LDA predicts that PtTe2 (C2/m, monoclinic) has a computed band-gap energy of 0.00 eV. In experiments on PtTe2 (layered 1T, P-3m1), the band gap is 0.5 eV (monolayer, scanning tunneling spectroscopy).